We ran RS-DDH on the barium mercury sulfide BaHgS2 [R-3m, rhombohedral] and found that its computed energy gap is 4.08 eV. When the gold silver chloride AuAgCl6 [R-3, rhombohedral] is calculated with r2SCAN, the computed energy gap is 0.51 eV. When the chromium germanide CrGe2 [P6222, hexagonal] is calculated with PBE0, the computed energy gap is 1.76 eV. When MgSnP2O8 [C2/m, monoclinic] (-1.5% biaxial strain in the (100) plane) is calculated with DD-RSH-CAM, the computed energy gap is 7.47 eV. We ran OFR2 on TiNbZn2 [P4/mmm] (+1% uniaxial strain along [100]) and found that its computed energy gap is 0.00 eV. When intermetallic MoCr7 [I4/mmm, tetragonal] (+2% biaxial strain in the (001) plane, other dimensions held) is calculated with LDA, the computed energy gap is 0.00 eV. When ZnAt2 [P42/nmc, tetragonal] is calculated with RS-DDH, the computed energy gap is 2.65 eV. When intermetallic HfNbZn2 [Fm-3m, cubic] is calculated with rSCAN, the computed energy gap is 0.00 eV. We ran AM05+U+SOC on the scandium gold zinc silicide Sc2AuZnSi2 [P-6m2, hexagonal] and found that its computed energy gap is 0.00 eV. We ran HSE03 on CaCu4In [F-43m] (+0.75% uniaxial strain along [001]) and found that its computed energy gap is 0.00 eV. We ran HSE12 on Pd2CuSn4 [R-3m] (+1.6% biaxial strain in the (10-10) plane) and found that its computed energy gap is 0.00 eV. We ran HSE06 on ordered Cd0.375Hg0.25Zn0.375S [P3m1, trigonal] (-3% biaxial strain in the (0001) plane, other dimensions held) and found that its computed energy gap is 1.63 eV. In experiments on PtS (P42/mmc), the optical gap is 0.8 eV (tetragonal, B17, polycrystal). We ran optB88-vdW on the platinum sulfide PtS [P42/mmc, tetragonal] (remark: doubtful: the gap is so narrow that the bands may be crossed or inverted) and found that its computed energy gap is 0.11 eV. We ran HSE12 on MgCN2 [R-3m, rhombohedral] and found that its computed energy gap is 5.53 eV. We ran PBEsol on intermetallic Sc2Ga [I4/mmm, tetragonal] and found that its computed energy gap is 0.00 eV. We ran HSE06 on Ba2CaS3 [P-3m1] and found that its computed energy gap is 3.08 eV. We ran HSE06 on ordered HfTa1.5Nb0.5C3 [P-3m1, trigonal] and found that its computed energy gap is 0.00 eV. We ran HSE06 on ZrMo2B2 [I4/mmm] and found that its computed energy gap is 0.00 eV. We ran r2SCAN+SOC on Ga7NSb6 [R3m, rhombohedral] and found that its computed energy gap is 0.00 eV. We ran TM on TiAl2 [P6222] and found that its computed energy gap is 0.00 eV. Measurements on BaZnOS (Cmcm) find a band gap of 3.9 eV (powder, diffuse reflectance). When BaZnOS [P63mc] is calculated with DD-RSH-CAM, the computed energy gap is 4.53 eV. Experimentally, unstrained Mn2CoGa (F-43m) has a band gap of 0 eV (metallic, no gap). When Mn2CoGa [F-43m] (+2.4% biaxial strain in the (001) plane) is calculated with mBEEF, the computed energy gap is 0.00 eV. When the palladium boride Pd2B [C2/m, monoclinic] (on the lattice of Ni2B) is calculated with AM05, the computed energy gap is 0.00 eV. As measured, BiNbO4 (phase not stated) has a band gap of 3.5 eV. When the bismuth niobium oxide BiNbO4 [Pbcn, orthorhombic] is calculated with PBEsol+U, the computed energy gap is 2.45 eV. When the francium osmium fluoride FrOsF6 [R-3m, rhombohedral] is calculated with HSE06, the computed energy gap is 3.72 eV. We ran HSE06 on the niobium aluminum nitride Nb2AlN [P63/mmc, hexagonal] and found that its computed energy gap is 0.00 eV. When MgAg2SiSe4 [Pmn21, orthorhombic] is calculated with WC, the computed energy gap is 0.81 eV. We ran DD-r2SCANH on Bi4Sb2S3 [P-3m1, trigonal] (+1.5% biaxial strain in the (0001) plane) and found that its computed energy gap is 0.65 eV. When Mg3Cd3S4Te2 [P3m1] (on the lattice of Mg3Zn3S4Te2) is calculated with HISS, the computed energy gap is 1.78 eV. We ran DD-RSH-CAM+SOC on B2Al2PSb2As [C2, monoclinic] and found that its computed energy gap is 0.73 eV. We ran HSE06 on intermetallic WCu [P63/mmc, hexagonal] and found that its computed energy gap is 0.00 eV. We ran HSE12s on CuPt-ordered Ga0.5Al0.5As (-1.5% biaxial strain in the (0001) plane) and found that its computed energy gap is 1.85 eV.